Calculated properties

crystal, symmetry, case, method, remark, calculated smallest direct gap [eV], expt.
SrMnBi2, I-4m2, -, B3LYP, "doubtful: the step to a band edge, which was taken from another method's bands, may not hold here", 1.010, -
SnSiO4, No. 4, at 6 GPa, DFT (PBE), -, 2.617, -
PtS2, No. 164, +1% equibiaxial strain in (0001), rVV10, -, 0.957, -
ZnO, -, under uniaxial strain of +1% in the [0001] direction, HSE06@PBE, -, 2.419, "unstrained ZnO (P63mc): band gap = 3.37 eV (powder, 10 K, photoluminescence)"